First-principles data

compound  space group  case  functional  remark  result  lab value
Ir3 Th1  R3̄m, no. 166  (101̄1) surface  DFT-PBE  -  surface energy 1.96 J/m2  -
Ag2 Y1  I4/mmm, no. 139  -  DFT-r2SCAN  -  net moment 0.00 μB/atom  -
La1 P1 Pt1  P6₃/mmc, no. 194  (101̄2) surface  DFT-r2SCAN  -  surface energy 1.24 J/m2  -
Si: the Si(001) surface with 3 Cl added and 2 Si removed, structure 942c84  -  -  DFT-r2SCAN  -  energy from the start -0.18 eV  -
Te3 Zr1  P2₁/m, no. 11  -  r2SCAN+rVV10  -  calculated band gap 0.00 eV  band gap 0 eV (monoclinic, a metal, no gap)
Au₃In overlayer on Au(111) (300 °C, 100 Pa)  -  -  VASP (RPBE)  -  lowest exchange energy with the second layer 0.04 eV; barrier of O + H 0.55 eV; barrier of OH + H 0.40 eV  -
high-temperature LaBO₃  -  -  r2SCAN+rVV10  -  density 5.18 g/cm³; energy above competing phases 21 meV/atom; cohesive energy 7.18 eV/atom  density 5.12 g/cm³ (high-temperature monoclinic, X-ray density)
In4 Ir4 Sc1  P3̄m1, no. 164  -  DFT-r2SCAN  -  density 12.90 g/cm³; energy above competing phases 27 meV/atom; cohesive energy 5.13 eV/atom; states at Fermi level 0.30 per eV per atom  -
Ga1 H1 O2  P2₁2₁2₁, no. 19  -  DFT-r2SCAN  -  volume 7.8 Å³/atom  Ga1 H1 O2 (Pnma): volume 8.19 Å³/atom (diffraction)
Dy1 Ge2 Ni1  Immm, no. 71  (105) surface  RPBE  -  adsorption energy of H by RPBE -0.14 eV; adsorption energy of CH3 by RPBE 0.72 eV; adsorption energy of H less that of CH3 by RPBE -0.86 eV  -
Al₄As₃Sb layer with thickness d = 1.4 µm and doping N = 3·10¹⁶ cm⁻³  -  -  VASP (mBJ)  an upper limit  log10 of the tunnelling current at breakdown -20 A/cm²  -
Bi1 Cu1 Te2  P3̄m1, no. 164  -  r2SCAN+rVV10  -  net moment 0.00 μB/atom  -